Simulation summary

Compound & Space group & System & expt. & Functional & Volume per atom [Å^3/atom] \\
\hline
Ti3Ni4 & I4/mmm & - & Ti3Ni4 (R-3): volume 13.23 Å³/atom (diffraction) & PET-OMat-S (machine-learned potential) & 13.1 \\
CaPbTl2Se2Br2 & R3m & - & - & rev-vdW-DF2 & 32.0 \\
Fe$_5$Si & P4/mmm & - & - & MS1 & 11.3 \\
GeCN$_2$ & P6$_3$/mmc & - & - & r²SCAN & 13.5 \\
wurtzite-derived beryllium silicon nitride & - & -1% (010) biaxial strain & unstrained BeSiN2 (Pna21): volume 8.36 Å³/atom (diffraction) & PET-MAD-S 1.6 (machine-learned potential) & 8.2 \\
AlIn & Pmmn & - & - & PET-OMAD-S (machine-learned potential) & 22.4 \\
Sr$_2$TaO$_4$ & I4/mmm & under uniaxial strain of -1.5% in the [100] direction & - & GGA-PBEsol & 14.3 \\
GaB$_2$ & P6/mmm & - & - & LDA & 9.1 \\
RaCrS2 & P4/nmm & +1.5% biaxial strain in the (001) plane & - & GGA-PBEsol & 24.6 \\
HfTi$_5$C$_4$ & P3m1 & under 16 GPa & - & OFR2 & 11.6 \\
SrFeRhAs$_2$ & C2 & - & - & r²SCAN & 19.0 \\
AuS$_2$Cl & C222$_1$ & under uniaxial strain of +1% in the [100] direction & - & HSE06+D3 & 25.3 \\